DFT results

crystal; space group; case; method; remark; result; experiment
AuSi2P3; Imm2; -; PET-OMat-S+D3(BJ) (machine-learned potential); -; "lowest Γ-point phonon frequency excluding acoustic modes (imaginary reported as negative) 68.54 cm-1; average lattice thermal conductivity at 300 K 9.165 W/(m·K); average lattice thermal conductivity of the isotopically pure crystal at 300 K 9.227 W/(m·K)"; -
La2AuNi2; Immm; -; DFT (PBEsol); -; "average DOS within approximately ±0.2 eV of the Fermi level 0.839 states/eV per atom; G_VRH 15.26 GPa; modulus of elasticity (Hill average) 43.29 GPa; Drude plasma energy ħω_p averaged over directions 3.658 eV; ρ × λ (directional average) 14.22 10⁻¹⁶ Ω m²; Poisson's ratio νH in the Hill approximation 0.418"; -
Na4BaP2; R-3m; -; PET-OMat-S+D3(BJ) (machine-learned potential); -; compression modulus 32 GPa; -
Ba4PbTeSe4; I4/m; -; DFT (PBEsol); without LO-TO splitting; highest Γ-point phonon frequency 133 cm-1; -
PtZn3; Pmm2; -; HSE12s; without LO-TO splitting; highest Γ-point phonon frequency 213 cm-1; -
elemental silicon-III; -; -; WC; -; average volume per atom 18.1 Å3/atom; volume = 18.26 Å³/atom (diffraction)
CuAgAl2Te4; I-4; -; DFT (PBEsol); -; compression modulus 54 GPa; -
Ca2SF2; I4/mmm; -; HSE06 hybrid DFT; -; maximum zone-centre vibrational frequency of the computational cell 417.7 cm-1; -
alpha-silver gallate; R-3m; -; vdW-DF-C09; -; average volume per atom 12.1 Å3/atom; AgGaO2 (Pna21): volume = 13.59 Å³/atom (293 K, diffraction)
Na3BrF2; P-3m1; -; PET-MAD-S 1.6 (machine-learned potential); -; average volume per atom 16.4 Å3/atom; -
Cd5SSeTe3; R3m; -; r2SCAN meta-GGA; -; average volume per atom 31.9 Å3/atom; -
RbHS (rubidium bisulfide); Cmcm; (001)-plane biaxial strain: -2%; r2SCAN+D3(BJ); -; average volume per atom 24.4 Å3/atom; -
MgTi2Rh3; P4/mmm; -; DFT (PBEsol); -; "ab-plane ρ × λ 11.17 10⁻¹⁶ Ω m²; ρλ along the c-axis 48.65 10⁻¹⁶ Ω m²; Poisson's ratio νH in the Hill approximation 0.318; longitudinal wave speed cL in a polycrystal 5.593 km s⁻¹; transverse sound velocity vt of the polycrystalline aggregate 2.891 km s⁻¹; θD from the mean sound velocity 394.6 K"; -
BaHgZn2Ga; Imm2; at 2 GPa; HSE06 hybrid DFT; -; average volume per atom 23.2 Å3/atom; -
Au2In3Sb; R3m; -; HSE06 hybrid DFT; doubtful: it includes the strain energy of another functional's geometry; ΔHf -0.18 eV/atom; -
Ba2LuPdO6; Fm-3m; -; HSE06 hybrid DFT; -; calculated band-gap energy 0.00 eV; -